HSE06+D3 gives V_{Se} (q = 0) in InBi3Se6 (space group R3m, no. 160) (Se-rich) a formation energy of 1.96 eV. r²SCAN predicts that Rb24Pb7MnF48 (space group P-1) has a theoretical electronic band gap of 0.54 eV. r²SCAN+U gives CrMnF5 (space group C2/c, no. 15) an incompressibility of 87 GPa. r²SCAN predicts that Ga2ZnY3 (space group P-3m1, no. 164) has a shear elastic modulus of 41 GPa and a modulus of elasticity of 104 GPa. r²SCAN+rVV10 predicts that a neutral Se vacancy in Y2SiSe (space group R-3m) (Se-rich) has a formation energy of 5.05 eV. r²SCAN gives a Hf6Sr24O35Se(2 1 0) slab (space group P1, no. 1) an E_surf of 0.81 J m-2. r²SCAN+rVV10 predicts that a Cr2VC2(1 3 1) slab (space group Cmcm, no. 63) (no spin) has an E_surf of 2.81 J m-2. r²SCAN+rVV10 predicts that ErKTe2 (space group R-3m, no. 166) has a mass per unit volume of 5.60 g cm⁻³ and a decomposition energy ΔE_d (compound minus competing phases) of -156 meV per atom. r²SCAN+rVV10 gives the (110) surface of RbPaO3 (space group Pm-3m) an E_surf of 1.22 J m-2. r²SCAN predicts that In3AuZr4 (space group P4/mmm, no. 123) has a mass per unit volume of 8.83 g cm⁻³, a decomposition energy ΔE_d (compound minus competing phases) of 9 meV per atom, a cohesive energy of the solid of 4.64 eV/atom and a N(E_F) of 0.57 per eV per atom. r²SCAN gives Ba3Se2O9 (space group P63/mmc, no. 194) a theoretical electronic band gap of 2.77 eV. r²SCAN predicts that CaPtP (space group I41md) has a Wulff-shape surface energy Σγ_hkl A_hkl/ΣA_hkl of 1.00 J m-2, a dominant facet family's share of the equilibrium crystal shape (ECS) area of 58 %, an equilibrium crystal shape (ECS) flatness of 1, an equilibrium crystal shape (ECS) elongation of 1.18, a Wulff shape sphericity Ψ of 0.93 and a formation energy of a 5 nm nanoparticle of -1.117 eV/atom. HSE06 predicts that Y2O3 (space group R-3) has a cell volume per atom of 14.9 Å³/atom. Measurements on Y2O3 (Ia-3) find a volume of 14.87 Å³/atom (diffraction). r²SCAN+U predicts that a V3BO6(0 0 1) slab (space group Pnma, no. 62) has an E_surf of 1.55 J m-2. r²SCAN predicts that GaCo4Mn3 (space group I4/mmm, no. 139) has a mass per unit volume of 8.54 g cm⁻³, a decomposition energy ΔE_d (compound minus competing phases) of 44 meV per atom, a cohesive energy of the solid of 4.08 eV/atom and a N(E_F) of 0.62 per eV per atom. r²SCAN predicts that an AlTa3(3 1 0) slab (space group Pm-3n, no. 223) has a work function φ of 4.19 eV. HSE06, as a correction to r²SCAN+rVV10 predicts that the (010) surface of PrPO4 (space group P21/c) (remark: 4f levels left out) has a HSE06 depth of the valence band maximum below the vacuum level of 8.25 eV and an EA (HSE06, most stable surface) of 0.75 eV. GW (G0W0 from r²SCAN) predicts that InBiTe3 (space group P21/m, no. 11) (start: r²SCAN) has a theoretical electronic band gap of 0.77 eV. r²SCAN gives the (10-10) surface of Cr3AlC2 (space group P63/mmc) (remark: on (10−10), with the saddle 0.16 eV below the gas) a r2SCAN activation energy for H2 dissociation from the gas phase of 0 eV. r²SCAN gives In6Au3Sr2 (space group P-62m, no. 189) a mass per unit volume of 8.46 g cm⁻³, a decomposition energy ΔE_d (compound minus competing phases) of 15 meV per atom, a cohesive energy of the solid of 3.12 eV/atom and a N(E_F) of 0.33 per eV per atom. r²SCAN gives a neutral In vacancy in Cu3InTe4 (space group P-4m2) (In-rich) a formation energy of 1.87 eV. HSE06 predicts that Sn2Sb2Se5 (space group P-3m1, no. 164) has a theoretical electronic band gap of 0.38 eV. r²SCAN predicts that Hf3Os3GeSb2 (space group P-62m) has an incompressibility of 202 GPa. r²SCANh predicts that BiScO3 (space group R3c) has a theoretical smallest valence-to-conduction band separation at the same k-point of 4.41 eV, a theoretical E_g^SOC of 3.89 eV, a mass per unit volume of 7.28 g cm⁻³ and a decomposition energy ΔE_d (compound minus competing phases) of 31 meV per atom. r²SCAN predicts that WLuN3 (space group C2/c, no. 15) has a theoretical electronic band gap of 2.42 eV. r²SCAN gives a B2 AlIr(2 1 1) slab (space group Pm-3m, no. 221) a work function φ of 4.87 eV. r²SCAN gives GdThBi2 (space group R-3m) a largest local moment of 7.11 μB, a saturation magnetisation μ_0M_s of 0.00 T, an absolute spin polarisation at the Fermi level of 0.00 % and a ferromagnetic stabilization energy relative to the lowest competing magnetic order of -5 meV per magnetic atom. r²SCAN+rVV10 predicts that RhNiBa2 (space group R3m, no. 160) (remark: the magnetic order is undecided) has a largest local moment of 0.08 μB, a saturation magnetisation μ_0M_s of 0.06 T and an absolute spin polarisation at the Fermi level of 44 %. PBEsol predicts that Sc2NH (space group P3m1) has a shear elastic modulus of 73 GPa and a modulus of elasticity of 183 GPa. r²SCAN+rVV10 gives SnIn3 (space group C2/m, no. 12) a net magnetization of 0.00 μB per atom. r²SCAN predicts that Ni3CoSi4 (space group Pm, no. 6) has a mean formation energy of a set of vacancies of 1.75 eV. r²SCAN predicts that a Hf6InN3(1 0 0) slab (space group P21/m, no. 11) has a work function φ of 3.82 eV.